DFT results

NbB (Pnma) by DFT-PBEsol -> average volume per atom 11 Å³ per atom [experiment: NbB (Cmcm): volume = 11.39 Å³/atom (diffraction)]
Ag2Cu3CoSn2 (Pm), pressure: 4 GPa by DFT-PBEsol -> average volume per atom 15 Å³ per atom
rutile vanadium(IV) oxide by SevenNet-l3i5 (machine-learned potential) -> average volume per atom 10 Å³ per atom [experiment: volume = 9.77 Å³/atom (diffraction)]
KAsHf2O6 (Amm2) by PET-MAD-S 1.6+D3(BJ) (machine-learned potential) -> average volume per atom 14 Å³ per atom
Nb (columbium) (Im-3m), -2% strain applied along the [001] axis by GFN1-xTB (tight binding) -> average volume per atom 19 Å³ per atom [experiment: unstrained Nb (Im-3m): volume = 18.56 Å³/atom (diffraction)]
Zr2MoSi2 (P4/mbm) by BEEF-vdW -> average volume per atom 17 Å³ per atom
Pd2Si (dipalladium silicide) (P-62m) by MS-B86bl -> average volume per atom 14 Å³ per atom [experiment: volume = 13.94 Å³/atom (diffraction)]
ZrPt3 (I4/mmm) by DFT-HSE06 -> average volume per atom 16 Å³ per atom [experiment: ZrPt3 (Pm-3m): volume = 15.88 Å³/atom (diffraction)]
SnSeO5 (C2/c), pressure: 1.5 GPa by CHGNet 0.3.0 (machine-learned potential) -> average volume per atom 15 Å³ per atom
C7Cl5N (Pc) by r2SCAN+D3(BJ) -> average volume per atom 18 Å³ per atom
FePd3Ni4 (I4/mmm) by DFT-PBEsol -> average volume per atom 12 Å³ per atom
ZnMgSe2 (Pmc21) by DFT-r2SCAN -> average volume per atom 24 Å³ per atom
Rb2SrCdBi2 (P-4m2) by DFT-HSE06 -> average volume per atom 41 Å³ per atom
Ca3SiO (Imma), +1% strain applied along the [100] axis by DFT-r2SCAN -> average volume per atom 21 Å³ per atom [experiment: unstrained Ca3SiO (Pnma): volume = 20.98 Å³/atom (diffraction)]
Zn3FeS4 (I-42m) by MACE-MPA-0 (machine-learned potential) -> average volume per atom 20 Å³ per atom
CsHgN3O6 (R3), ε_biax = -3% in the (0001) plane by DFT-r2SCAN -> average volume per atom 15 Å³ per atom
V3Mn3Ge2 (Pmm2) by DFT-r2SCAN -> average volume per atom 12 Å³ per atom
δ′-niobium(III) nitride (P6_3/mmc) by DFT-r2SCAN -> average volume per atom 11 Å³ per atom [experiment: volume = 10.55 Å³/atom (diffraction)]
MnRh2In4 (P4/mmm) by r2SCAN+rVV10 -> average volume per atom 19 Å³ per atom
CoNiAl4O8 (F-43m) by DFT-PBEsol (remark: not the ground state) -> average volume per atom 9 Å³ per atom
CS2 (carbon bisulfide) (P4_2/mnm), pressure: 2 GPa by r2SCAN+rVV10 -> average volume per atom 22 Å³ per atom
beta-molybdenum digermanide by SG4 -> average volume per atom 15 Å³ per atom [experiment: MoGe2 (Pnma): volume = 15.65 Å³/atom (diffraction)]
Li3CrO3H3 (R3) by DFT-HSE06 -> average volume per atom 9 Å³ per atom
Sr2AgAuO4 (C2/m) by DFT-r2SCAN -> average volume per atom 16 Å³ per atom